DFT results

When SrGeO3 (cubic perovskite, Pm-3m) is measured, the band gap is 2.7 eV. According to HSE06, SrGeO3 (I41/a) has a theoretical band-gap energy of 4.02 eV. According to r²SCAN, a (0001)-oriented TiNbIr₂B₅ surface (P-3m1, #164) has a WF of 4.71 eV. At the r2SCAN+rVV10 level, Cs2PdTe2 (Pmmn) shows a theoretical band-gap energy of 0.99 eV. According to r²SCAN, Th2Hf3 (Pbcm) has a formation energy of 0.03 eV atom⁻¹. According to r²SCAN, KBa₇V₄O₁₆TeI (Cm, #8) has a net magnetization of 0.00 μB per atom. According to r²SCAN, ErCo₃Si₂ (P6₃/mmc, #194) has a cell volume per atom of 13.1 Å^3/atom. At the r²SCAN level, the (110) surface of Heusler Ni2MnSn (Fm-3m) shows a surface formation energy of 1.34 J m-2. At the HSE06 level, LaCuOI₂ (P2₁/m, #11) shows a theoretical band-gap energy of 3.32 eV. According to r2SCAN+rVV10, BaGe (barium monogermanide) (Cmcm, #63) has a bulk modulus B_0 of 34 GPa. According to r2SCAN+rVV10, a (112)-oriented BiIn₃Te₂ surface (I4/mmm, #139) has a WF of 4.36 eV. At the r2SCAN+U level, Li₂PbW₂TeO₁₂ (P2/c, #13) shows a formation energy of -1.83 eV atom⁻¹. According to r²SCAN, Hg2GeSiP4 (I-4) has a cell volume per atom of 21.8 Å^3/atom. According to r²SCAN, ScGa₃O₆ (Cm, #8) has a bulk modulus B_0 of 168 GPa. According to BEEF-vdW, on RPBE's structures, a (0001)-oriented Fe₃Co₁₄Ni₆B₆ surface (R-3m, #166) has an adsorption energy ΔE_H calculated with the BEEF-vdW functional of -0.49 eV, an OH adsorption energy (BEEF-vdW) of -0.43 eV and a BEEF-vdW adsorption energy difference E_ads(H) − E_ads(OH) of -0.05 eV. At the r²SCAN level, Hf₄Ta₂TlB₈Bi (Imm2, #44) shows a cell volume per atom of 13.5 Å^3/atom. According to r2SCAN+rVV10, a (0001)-oriented KTh₂Ga₂Ge₂N₂ surface (P-3m1, #164) has a surface formation energy of 0.23 J m-2.